Simulation summary

compound	space group	case	method	remark	result	lab value
orthorhombic SnPbO2	Pbcm	2 + 2 superlattice	HSE06 hybrid DFT	-	theoretical E_g 2.09 eV	-
rhombohedral Hf3Nb3Sn2	R32	1 + 1 superlattice	PET-OMat-S (machine-learned potential)	-	Θ_D (elastic) 219.0 K	-
rhombohedral sodium tantalum oxide	R3c	-	WC	doubtful: it includes the strain energy of another functional's geometry	formation energy per atom -2.78 eV/atom	NaTaO3 (orthorhombic perovskite, Pnma): formation enthalpy -1378 kJ/mol (powder, 298 K, oxide melt solution calorimetry with thermochemical cycle)
AgInSe2	R-3m	-	r2SCAN meta-GGA	-	formation energy per atom -0.47 eV/atom	AgInSe2 (I-42d): formation enthalpy -241.8 kJ/mol, or -0.6265 eV/atom
NaLiPbGeCl6	R3	-	GAM	-	theoretical E_g 3.54 eV	-
tetragonal TiSnS4	P-4m2	2 + 2 superlattice	r2SCAN meta-GGA	-	density 3.736 g/cm^3; average nearest-neighbor distance ⟨d_NN⟩ 2.457 Å; length of lattice vector a 7.164 Å; c lattice constant 10.21 Å; Sn–neighbour distance averaged over the 6 closest atoms 2.562 Å; Ti–neighbour distance averaged over the 6 closest atoms 2.455 Å	-
hexagonal YLu	P-6m2	1 + 1 superlattice	r2SCAN meta-GGA	-	average DOS within approximately ±0.4 eV of the Fermi level 1.557 states/eV per atom	-
orthorhombic TaWAs2	Pmc21	1 + 1 superlattice	r2SCAN meta-GGA	-	volume per atom 17.1 Å³/atom	-
tetragonal Zr4FeCo	I422	-	GGA-PBEsol	-	theoretical E_g 0.00 eV	-
orthorhombic WRh2Co	Ama2	-	r2SCAN meta-GGA	-	volume per atom 13.4 Å³/atom	-
cubic perovskite yttrium monoaluminate	Pm-3m	-	GGA-PBEsol	-	highest Γ-point phonon frequency of the simulation cell 797.1 cm-1; median optical transition energy 8.034 eV; Voigt-Reuss-Hill Poisson ratio ν_VRH 0.221; longitudinal sound speed in the polycrystalline material 8.693 km/s; transverse elastic wave velocity in the polycrystal 5.203 km/s; Θ_D (elastic) 797.2 K	YAlO3 (perovskite structure, Pnma): longitudinal speed of sound 8.12 km/s (polycrystal), transverse speed of sound 4.57 km/s (polycrystal)
tetragonal Zr2Ge	I4/mcm	-	HSE06 hybrid DFT	-	theoretical E_g 0.00 eV	-